Computed values

KFe2S6 (Fd-3m), at 8 GPa
functional: DFT (PBE)
remark: not the ground state
volume: 18.0 Å³ per atom

Li₃Cd (Fm3̄m, no. 225)
functional: DFT (PBEsol)
volume: 17.7 Å³ per atom

MnAsTe₃ (C2/m, no. 12)
functional: rev-vdW-DF2
volume: 27.3 Å³ per atom

TiNbRu2 (Fm-3m)
functional: PET-OMAD-S (machine-learned potential)
volume: 14.8 Å³ per atom

MoTaN₂ (Pnnm, no. 58)
functional: PET-MAD-S 1.6 (machine-learned potential)
volume: 10.4 Å³ per atom

Eu₂SmCo₃In (Cmcm, no. 63)
functional: PBE+U
volume: 22.9 Å³ per atom

Cd2SeSO8 (Pm), -1% biaxial strain in the (001) plane
functional: SevenNet-0 (machine-learned potential)
volume: 13.6 Å³ per atom

Li4SnSiSb4 (Amm2)
functional: DFT (PBEsol)
volume: 23.4 Å³ per atom

In₄PN₃ (P4̄3m, no. 215)
functional: MACE-MPA-0 (machine-learned potential)
volume: 18.0 Å³ per atom

CdHgSeTe (P3m1, no. 156), (0001) biaxial strain, ε = -2%
functional: PBE+D3(BJ)
volume: 31.7 Å³ per atom

AlNbN₂Br₂ (Pm, no. 6)
functional: PBE+D3(BJ)
volume: 17.3 Å³ per atom

CaF₂ (Fm3̄m, no. 225), (001) biaxial strain, ε = +0.5%
functional: PET-MAD-S 1.6+D3(BJ) (machine-learned potential)
volume: 13.4 Å³ per atom
expt.: unstrained CaF2 (Fm-3m): volume 13.59 Å³/atom (diffraction)

Fe₅CoNi₂B₈ (Pm, no. 6)
functional: rSCAN
remark: doubtful
volume: 8.0 Å³ per atom

PdPtS2 (Pmm2)
functional: DFT (PBEsol)
volume: 18.3 Å³ per atom

Bi₂IBr (Cm, no. 8)
functional: PBE+D3
volume: 37.4 Å³ per atom

InB₃N₂P₂ (P3m1, no. 156)
functional: rev-vdW-DF2
volume: 13.9 Å³ per atom

simple cubic Sb, at a pressure of 1.5 GPa
functional: DFT (r2SCAN)
remark: doubtful: the k-mesh, or the interpolation on it, may be too coarse
volume: 28.8 Å³ per atom
expt.: Sb (Pm-3m) at ambient pressure: volume 31.55 Å³/atom (diffraction)

Sr₂NbSnO₆ (P4/mmm, no. 123), at a pressure of 2 GPa
functional: PET-MAD-S 1.6 (machine-learned potential)
volume: 13.2 Å³ per atom

HfZr2N3 (Immm), +2% biaxial strain in the (100) plane
functional: PET-OMat-S (machine-learned potential)
volume: 12.3 Å³ per atom

GePN3 (Amm2)
functional: PET-OMat-S (machine-learned potential)
volume: 12.1 Å³ per atom

Cr₂AlNbTe₆ (R3, no. 146)
functional: DFT (PBEsol)
volume: 23.7 Å³ per atom

Fe₄Co₅Pt (Cmmm, no. 65), uniaxial strain ε = +0.5% along [001]
functional: PET-OMat-S (machine-learned potential)
volume: 12.0 Å³ per atom

Cs₂KInI₆ (Fm3̄m, no. 225), (001) biaxial strain, ε = +1.2%
functional: DFT (PBE)
volume: 49.1 Å³ per atom

Sr2MnAlO5 (Ima2)
functional: PBE+U
volume: 13.2 Å³ per atom